| formula | space group | case | theory | calculated energy gap [eV] | measured |
|---|---|---|---|---|---|
| wurtzite aluminium nitride | #186 | - | GW (G0W0 from r2SCAN) | 6.41 | band gap = 6.3 eV (hexagonal) |
| Zn2AsN3 | Cmc21 | - | DD-RSH-CAM with spin-orbit coupling | 3.48 | - |
| beta-strontium imide | - | - | DFT-HSE06 | 3.17 | - |
| Ga3Co20B6 | #225 | - | DFT-r2SCAN | 0.00 | - |
| Nb3K2F9 | #12 | - | DFT-r2SCAN | 1.65 | - |
| GaCd2LiS4 | #31 | - | DFT-HSE06 | 3.16 | - |
| In2Zn5Te8 | #119 | - | DFT-r2SCAN | 1.11 | - |
| ScTeI | Pmmn | - | rev-vdW-DF2 | 0.58 | - |
| Cu3TaS4 (copper tantalum sulfide) | #121 | - | DFT-r2SCAN | 0.75 | Cu3TaS4 (P-43m): band gap = 2.83 eV (powder, optical spectroscopy) |
| alpha-quartz-type GaAsO4 | P3121 | - | DFT-HSE06 | 5.41 | - |
| AlZn2Mo3N | #227 | - | DFT-r2SCAN | 0.00 | - |
| ZnBiSb | I4/mmm | no spin | r2SCAN+rVV10 | 0.00 | - |
| Rb16K7SrRh8Cl48 | Cm | - | DFT-r2SCAN | 0.81 | - |
| Sr4GeN4 | #14 | - | DFT-HSE06 | 1.82 | - |
| Zn7Cd8MoSi16P32 | #82 | - | DFT-HSE06 | 1.34 | - |
| LaCO | #12 | - | DFT-HSE06 | 4.49 | - |